Calculated properties

BaB2S4 (Cc) / DFT (r2SCAN) / average volume per atom: 21.6 A^3/atom; vs measured: volume = 20.99 Å³/atom (diffraction)
NaFe2O3 (Pc) / r2SCAN+U / average volume per atom: 10.6 A^3/atom; vs measured: NaFe2O3 (P-3m1): volume = 10.42 Å³/atom (diffraction)
MnCrSeS (Cm) / r2SCAN+rVV10 / average volume per atom: 18.2 A^3/atom
Mg3I2Cl4 (C2/m) / r2SCAN+rVV10 / average volume per atom: 27.2 A^3/atom
NiRuSe4 (P21/c) / DFT (r2SCAN) / average volume per atom: 18.5 A^3/atom
MoCl3 (P63/mcm) / r2SCAN+rVV10 / average volume per atom: 24.5 A^3/atom; vs measured: MoCl3 (C2/c): volume = 22.32 Å³/atom (diffraction)
MgCrN2 (Pna21) / r2SCAN+rVV10 / average volume per atom: 11.6 A^3/atom
Ca2CdAs2 (Cmc21) / hybrid DFT (HSE06) / average volume per atom: 25.7 A^3/atom; vs measured: volume = 25.44 Å³/atom (296 K, diffraction)
K2NaBiCl6 (Fm-3m) / HSEsol / average volume per atom: 30.5 A^3/atom
Ca2Y2S5 (C2/m) / DFT-PBE / average volume per atom: 25.6 A^3/atom
AlSiTe3 (P-31m) / DFT (r2SCAN) / average volume per atom: 30.6 A^3/atom
O2-lithium cobalt dioxide (P63mc) / DFT (r2SCAN) / average volume per atom: 8.0 A^3/atom; vs measured: LiCoO2 (R-3m): volume = 8.06 Å³/atom (diffraction)
antifluorite magnesium methanide, treated as non-magnetic / DFT (r2SCAN) / average volume per atom: 13.3 A^3/atom
Mg2In2Se5 (P1) / r2SCAN+rVV10 / average volume per atom: 27.8 A^3/atom
MgSn2F6 (C2/c) / DFT (r2SCAN) / average volume per atom: 20.2 A^3/atom
Cs2CdCl4 (caesium tetrachlorocadmate) (C2/m) / DFT-PBE / average volume per atom: 40.2 A^3/atom; vs measured: Cs2CdCl4 (I4/mmm): volume = 33.36 Å³/atom (diffraction)
La2Mn2O3S2 (I4/mmm) / DFT (r2SCAN) / average volume per atom: 16.9 A^3/atom
1T-Sc2CCl2 / DFT (r2SCAN) / average volume per atom: 18.7 A^3/atom
Nb5Bi4 (I4/m) / DFT (r2SCAN) / average volume per atom: 22.9 A^3/atom
Mn7O8 (C2/m) / r2SCAN+U / average volume per atom: 11.1 A^3/atom
Gd2Pd5Ag (P4/mmm) / DFT (r2SCAN) / average volume per atom: 17.7 A^3/atom
Ra4BaS5 (P63/mmc) / r2SCAN+rVV10 / average volume per atom: 35.0 A^3/atom
KZnGaAs2 (P3m1) / DFT (r2SCAN) / average volume per atom: 24.1 A^3/atom
TaReCo2B2 (Pmn21), treated as non-magnetic / DFT (r2SCAN) / average volume per atom: 10.2 A^3/atom
NaCrAs (P4/nmm) / DFT-PBE / average volume per atom: 19.1 A^3/atom
TlSrBr3 (Cmcm) / r2SCAN+rVV10 / average volume per atom: 34.6 A^3/atom
CuFeF6 (P21/c) / r2SCAN+U / average volume per atom: 11.8 A^3/atom
Cu2Al3AsSe4 (P-4m2) / DFT (r2SCAN) / average volume per atom: 21.8 A^3/atom
CsVO3 (cesium vanadium trioxide) (Pbcm) / r2SCAN+rVV10 / average volume per atom: 18.6 A^3/atom; vs measured: volume = 19.11 Å³/atom (diffraction)
CsCrICl2 (P42/mcm) / r2SCAN+U / average volume per atom: 32.6 A^3/atom
MnNi2P2 (P-3m1) / r2SCAN+rVV10 / average volume per atom: 12.8 A^3/atom
K2(SO3F)(HSO4)·2H2O (Pc) / r2SCAN+rVV10 / average volume per atom: 12.4 A^3/atom